Computed values

[r²SCAN] rhombohedral Lu2O3 (R3m): minimum optical phonon frequency ω_min at the Γ point (imaginary modes negative) = 77.78 1/cm
[optB88-vdW] GeSiO4 (C2): electron band mass = 1.50 m0
[PBEsol] monoclinic RuBi2FeO6 (C2/m): E_form = -1.03 eV atom⁻¹
[PET-OMAD-S (machine-learned potential)] cubic Mg3P (Pm-3m): minimum optical phonon frequency ω_min at the Γ point (imaginary modes negative) = 69.81 1/cm
[GLLB-SC] rock-salt MgSe (Fm-3m): theoretical minimum direct band gap = 4.489 eV [experiment: MgSe (zinc blende, F-43m): band gap = 4.05 eV (300 K)]
[LDA] ordered InSe0.5S0.5, two-dimensional crystal: VBM depth below vacuum = 5.75 eV
[PBEsol] rhombohedral CsMnCl3 (R-3m), -3% strain applied along the [1-100] axis (remark: not the ground state): volume per atom = 26.5 Å³ per atom [experiment: unstrained CsMnCl3 (R-3m): volume = 27.94 Å³/atom (diffraction)]
[r²SCAN+D3(BJ)-ATM] AlN, two-dimensional crystal: minimum optical phonon frequency ω_min at the Γ point (imaginary modes negative) = 440.0 1/cm
[rev-vdW-DF2] hexagonal MoPF (P-6m2): density ρ = 5.433 g/cm³, average nearest-neighbor distance = 2.381 Å, length of lattice vector a = 2.845 Å, unit-cell edge length c = 12.72 Å, average distance from the Mo site to its first coordination shell = 2.536 Å
[PBE+rVV10L] rhombohedral GaInNAs (R3m), pressure: 4 GPa: density of states within about 0.2 eV of the Fermi energy = 0.244 states/eV per atom
[MACE-MPA-0 (machine-learned potential)] monoclinic ordered Mg0.8Zn0.2O (C2/m): E_form = -2.56 eV atom⁻¹
[r²SCAN] In2Al2As3P (P1): volume per atom = 24.8 Å³ per atom
[WC] tetragonal BaPbSn2O6 (P4/mmm), +1% strain applied along the [001] axis: electron band mass = 0.19 m0
[PET-OMat-S (machine-learned potential)] L10 AuCu (P4/mmm), -0.5% biaxial strain in the (001) plane: minimum optical phonon frequency ω_min at the Γ point (imaginary modes negative) = 144.9 1/cm
[LDA] trigonal ordered CuIn0.5Al0.5Se2 (P-3m1), uniaxially strained by +2.25% along [11-20], zero transverse strain: theoretical minimum direct band gap = 0.707 eV
[PBE] orthorhombic Co3Pd (Imm2), ferromagnetic (100) sheets with alternating magnetization: volume per atom = 12.3 Å³ per atom
[PBE] BaSnN3 (Pm-3m): density ρ = 6.250 g/cm³, average nearest-neighbor distance = 2.325 Å, length of lattice vector a = 4.294 Å, avg. NN distance at the N site (2 neighbors) = 2.147 Å
[PBE] monoclinic Si6C5Ge (Cm), applied [100]–[010] shear of +3%: theoretical E_gap = 0.00 eV
[PET-OMAD-S (machine-learned potential)] TiTa2Nb2N5 (R3m): volume per atom = 10.3 Å³ per atom
[PBEsol+SOC] CuBr, two-dimensional crystal: theoretical E_gap = 1.56 eV
[LDA] orthorhombic Li2SiO3 (Cmc21), (100)-plane biaxial strain: -2.4%: electron band mass = 0.58 m0
[PBE] L10 NiFe (P4/mmm) (remark: without LO-TO splitting): highest Γ-point phonon frequency = 286 1/cm
[PET-MAD-S 1.6 (machine-learned potential)] HfNi6Ge3Si3 (P-6m2), -2.25% biaxial strain in the (0001) plane: volume per atom = 12.2 Å³ per atom
[PBEsol] SnPbSi6 (R3m): density ρ = 4.351 g/cm³, average nearest-neighbor distance = 2.443 Å, length of lattice vector a = 8.143 Å, unit-cell edge length c = 9.858 Å, avg. NN distance at the Pb site (4 neighbors) = 2.633 Å
[PBEsol] Ga2AlPAs2 (P3m1), -1.5% biaxial strain in the (11-20) plane (remark: doubtful): static dielectric constant ε0 = 13.1
[revPBE] Cd5HgS3Se3 (P3m1): orientationally averaged effective hole mass (harmonic average) = 0.192 m0
[PBEsol] rock-salt CrN (remark: not the ground state): density of states within about 0.2 eV of the Fermi energy = 1.162 states/eV per atom, ⟨vF⟩ = 2.500 10⁵ m/s, spin polarization ratio near the Fermi energy = 55.76 %, highest spin moment of any atom = 1.834 μ_B [experiment: ordered moment = 2.4 μB (for Cr, in the orthorhombic phase below the Néel point, by neutron diffraction)]
[PW91] monoclinic Ni2PI (Cm): density of states within about 0.2 eV of the Fermi energy = 0.662 states/eV per atom
[PBE] tetragonal Sr2RuNbO6 (P4/mmm), -1% strain applied along the [110] axis: density of states within about 0.2 eV of the Fermi energy = 0.244 states/eV per atom, highest spin moment of any atom = 0.877 μ_B, strain energy = 0.891 meV per atom, uniaxial stress (+ tensile, − compressive) = -2.010 GPa
[LDA] YFeCu (Imma): total magnetic moment per atom = 0.38 μB/atom
[LDA] monoclinic ordered Ta0.25Nb0.75P (C2), -1.5% strain applied along the [100] axis: strain energy = 4.338 meV per atom, uniaxial stress (+ tensile, − compressive) = -6.108 GPa
[HSE06] cubic BaTiO3 (Pm-3m), (110)-plane biaxial strain: -3%: theoretical E_gap = 2.94 eV [experiment: unstrained BaTiO3 (Pm-3m): band gap = 3.41 eV (thermal gap from high-temperature equilibrium conductivity (above 600 C), conductivity minimum vs PO2)]